DFT results

rhombohedral Li₂TaNbS₆ (R3), neutral Nb_Li (site 2 of 2), 30 atoms per supercell by HSEsol (remark: doubtful) → theoretical largest spacing between adjacent energy levels near the Fermi level 0.413 eV, total magnetic moment per cell 0.500 Bohr magnetons, largest local magnetic moment (spin contribution) 0.437 Bohr magnetons
willemite-II Si3N4 (I-43d), neutral Si vacancy, 28-atom cell by HSE06 → theoretical largest spacing between adjacent energy levels near the Fermi level 3.249 eV, theoretical electronic gap between occupied and empty levels 1.324 eV, total magnetic moment per cell 4 Bohr magnetons, largest local magnetic moment (spin contribution) 0.518 Bohr magnetons; vs lab value: undoped Si3N4 (amorphous): band gap 5.0 eV (stoichiometric)
stishovite (silica) (P4₂/mnm) by PBE → theoretical largest spacing between adjacent energy levels near the Fermi level 5.040 eV, theoretical electronic gap between occupied and empty levels 5.040 eV; vs lab value: optical gap 8.75 eV (single crystal, 290 K, optical absorption threshold)
GaAl5N3P3 (Cm), Sc substituting for Al (site 1 of 5), 1 in 15 by r2SCAN0 → theoretical largest spacing between adjacent energy levels near the Fermi level 1.954 eV, theoretical electronic gap between occupied and empty levels 1.954 eV
GeSi5N8 (I-4), neutral Si vacancy (site 2 of 2), 28-atom cell by MS2 → theoretical largest spacing between adjacent energy levels near the Fermi level 2.170 eV, theoretical electronic gap between occupied and empty levels 0.492 eV
trigonal barium iodide (BaI₂) (P31m) by HSE06 → theoretical largest spacing between adjacent energy levels near the Fermi level 4.005 eV, theoretical electronic gap between occupied and empty levels 4.005 eV
Mg2Br3I (P3m1), S substituting for I, 11.1% S by PBE+D3(BJ) → theoretical largest spacing between adjacent energy levels near the Fermi level 3.107 eV, theoretical electronic gap between occupied and empty levels 0.000 eV
orthorhombic gallium nitride (GaN) (Cmc2₁), Sn_Ga, -1.2% biaxial strain in the (112̄0) plane, 1/16 doping by LDA → theoretical largest spacing between adjacent energy levels near the Fermi level 1.795 eV, theoretical electronic gap between occupied and empty levels 0.000 eV; vs lab value: undoped GaN (P63mc): band gap 3.44 eV (direct)
MgO (Fm-3m), neutral O vacancy, 54-atom cell by PBEsol+D3(BJ) → theoretical largest spacing between adjacent energy levels near the Fermi level 2.443 eV, theoretical electronic gap between occupied and empty levels 2.443 eV; vs lab value: undoped MgO (Fm-3m): band gap 7.8 eV (direct)
Li6ZnCl8 (Fm-3m) by HSE06@PBE → theoretical largest spacing between adjacent energy levels near the Fermi level 5.890 eV, theoretical electronic gap between occupied and empty levels 5.890 eV
monoclinic Sb₄S₄BrI₃ (Pm), As_S (site 3 of 4), 1/8 substitution by r2SCAN+rVV10 → theoretical largest spacing between adjacent energy levels near the Fermi level 1.041 eV, theoretical electronic gap between occupied and empty levels 0.026 eV
hexagonal Al₂SeS (P6̄m2), Br_Se, 1/8 substitution by PBE+D3 (remark: doubtful: the moment doesn't fit the electron count, so bands are partly filled on this k-mesh) → theoretical largest spacing between adjacent energy levels near the Fermi level 0.717 eV, theoretical electronic gap between occupied and empty levels 0.000 eV
CdZnSeTe (R3m), Ag substituting for Zn, 1 in 7 by PBEsol → theoretical largest spacing between adjacent energy levels near the Fermi level 0.487 eV, theoretical electronic gap between occupied and empty levels 0.000 eV
Cd5S2SeTe2 (Cm) by PBEsol0 → theoretical largest spacing between adjacent energy levels near the Fermi level 1.429 eV, theoretical electronic gap between occupied and empty levels 1.429 eV
rhombohedral LaYAl₂O₆ (R32), Pb_Al, 1/8 substitution by PBEsol → theoretical largest spacing between adjacent energy levels near the Fermi level 2.044 eV, theoretical electronic gap between occupied and empty levels 0.192 eV
orthorhombic HfSn₂GeO₈ (Imm2), neutral Vac_O (site 2 of 4), 36 atoms per supercell by HSE06@PBE → theoretical largest spacing between adjacent energy levels near the Fermi level 2.394 eV, theoretical electronic gap between occupied and empty levels 2.394 eV
trigonal Pt₂TlS₃ (P3̄m1) by LDA → theoretical largest spacing between adjacent energy levels near the Fermi level 0.947 eV, theoretical electronic gap between occupied and empty levels 0.947 eV
rhombohedral GaAlN₂ (R3m), Pb_Al, 1/7 substitution by PBE → theoretical largest spacing between adjacent energy levels near the Fermi level 1.597 eV, theoretical electronic gap between occupied and empty levels 0.000 eV
orthorhombic ScGaAl₂N₄ (Pmm2) by PBE0 → theoretical largest spacing between adjacent energy levels near the Fermi level 3.618 eV, theoretical electronic gap between occupied and empty levels 3.618 eV
monoclinic GeSi₄ (C2/m), Bi_Ge, 1/6 substitution by PBEsol → theoretical largest spacing between adjacent energy levels near the Fermi level 0.325 eV, theoretical electronic gap between occupied and empty levels 0.000 eV; vs lab value: Si0.8Ge0.2 (alloy, amorphous): optical gap 1.62 eV (film, hydrogenated (a-Si1-xGex:H), glow discharge)
tetragonal B₂Te₅ (I4/m), Sb_Te (4-fold site), 1/20 substitution by PBE (remark: doubtful: the moment doesn't fit the electron count, so bands are partly filled on this k-mesh) → theoretical largest spacing between adjacent energy levels near the Fermi level 0.394 eV, theoretical electronic gap between occupied and empty levels 0.000 eV
CaF2 (Fm-3m) by optB86b-vdW → theoretical largest spacing between adjacent energy levels near the Fermi level 7.343 eV, theoretical electronic gap between occupied and empty levels 7.343 eV; vs lab value: band gap 12.5 eV
trigonal TiSnS₂Se₂ (P3m1), Sb_Ti, 1/4 substitution by optB86b-vdW → theoretical largest spacing between adjacent energy levels near the Fermi level 0.256 eV, theoretical electronic gap between occupied and empty levels 0.000 eV
rhombohedral Rb₂Sn₂O₃ (R3̄m), neutral Vac_Rb (site 2 of 2), 28 atoms per supercell by HSE06 → theoretical largest spacing between adjacent energy levels near the Fermi level 1.752 eV, theoretical electronic gap between occupied and empty levels 0.000 eV, total magnetic moment per cell 1 Bohr magnetons, largest local magnetic moment (spin contribution) 0.063 Bohr magnetons
tetragonal Mg₄SnSi₃N₈ (P4̄), neutral Hᵢ, 32 atoms per supercell by PBEsol → theoretical largest spacing between adjacent energy levels near the Fermi level 2.119 eV, theoretical electronic gap between occupied and empty levels 0.000 eV
orthorhombic strontium magnesium fluoride (SrMgF₄) (Cmc2₁), Na_Mg, 1/4 substitution by HSE06 → theoretical largest spacing between adjacent energy levels near the Fermi level 8.230 eV, theoretical electronic gap between occupied and empty levels 0.115 eV, total magnetic moment per cell 1 Bohr magnetons, largest local magnetic moment (spin contribution) 0.266 Bohr magnetons
orthorhombic Pb₂TiHfO₆ (Pmm2), neutral Oᵢ, 30 atoms per supercell by HSE03 → theoretical largest spacing between adjacent energy levels near the Fermi level 2.184 eV, theoretical electronic gap between occupied and empty levels 2.184 eV
GeSi2O6 (C2) by PBE → theoretical largest spacing between adjacent energy levels near the Fermi level 4.781 eV, theoretical electronic gap between occupied and empty levels 4.781 eV
α-alumina (R3̄c), Ga_Al, 1/16 substitution by PBE0@PBE → theoretical largest spacing between adjacent energy levels near the Fermi level 7.961 eV, theoretical electronic gap between occupied and empty levels 7.961 eV; vs lab value: undoped Al2O3 (α, R-3c): band gap 8.8 eV (300 K)
Mo2S3Te (P3m1), neutral S interstitial, 24-atom cell by r2SCANh → theoretical largest spacing between adjacent energy levels near the Fermi level 0.482 eV, theoretical electronic gap between occupied and empty levels 0.482 eV
monoclinic SnGe₃SSe₃ (Pm), Bi_Ge (next to 1 S and 2 Se), 1/12 substitution by r2SCAN+rVV10 → theoretical largest spacing between adjacent energy levels near the Fermi level 0.753 eV, theoretical electronic gap between occupied and empty levels 0.000 eV
aluminum nitride (AlN), Ga_Al, 1/18 substitution by HSE06@PBE → theoretical largest spacing between adjacent energy levels near the Fermi level 5.380 eV, theoretical electronic gap between occupied and empty levels 5.380 eV; vs lab value: undoped AlN (wurtzite, P63mc): band gap 6.2 eV (298 K)